With r²SCAN+rVV10, we obtain for KSbP2S6 (P21) a K_0 of 19 GPa.
Calculations on Li₃Zn₂Sn₄ (P6₃/mmc, No. 194) with r²SCAN+rVV10 yield a K_0 of 48 GPa.
With r²SCAN+rVV10, we obtain for Cd₂SnGeAs₄ (I4̄, No. 82) a K_0 of 61 GPa.
Calculations on NaFe4As2 (R-3m) with r²SCAN yield a K_0 of 62 GPa.
Calculations on Ti₅CuSb₃ (P6₃/mcm, No. 193) with r²SCAN yield a K_0 of 129 GPa.
With r²SCAN, we obtain for PbSb2O6-type strontium metaantimonate (P3̄1m, No. 162) a K_0 of 102 GPa.
With r²SCAN, we obtain for Tb₂Fe₃Al (P2₁, No. 4) a K_0 of 78 GPa.
Calculations on Ba₂O (P4/nmm, No. 129) with r²SCAN yield a K_0 of 19 GPa.
With r²SCAN+rVV10, we obtain for zirconium trisulfide (P2₁/m, No. 11) a K_0 of 43 GPa.
With r²SCAN+U, we obtain for Zr₂MoO₆ (P1̄, No. 2) a K_0 of 229 GPa.
Calculations on BiSbTeSe₂ (R3m, No. 160) with r²SCAN yield a K_0 of 23 GPa. As measured, BiSbTeSe2 (alloy, R-3m) has a bulk modulus of 46.5 GPa (high-pressure X-ray diffraction).
With r²SCAN, we obtain for AuCu3-type YTl₃ a K_0 of 54 GPa.
Calculations on Ta4NiGa (P4/mcc) with r²SCAN yield a K_0 of 214 GPa.
Calculations on Ge₂N₃H (Cmc2₁, No. 36) with r²SCAN yield a K_0 of 73 GPa.
Calculations on Y5Se4S (I4/mmm) with r²SCAN+rVV10 yield a K_0 of 89 GPa.
With r²SCAN+U+rVV10, we obtain for ScTe2 (Immm) a K_0 of 55 GPa.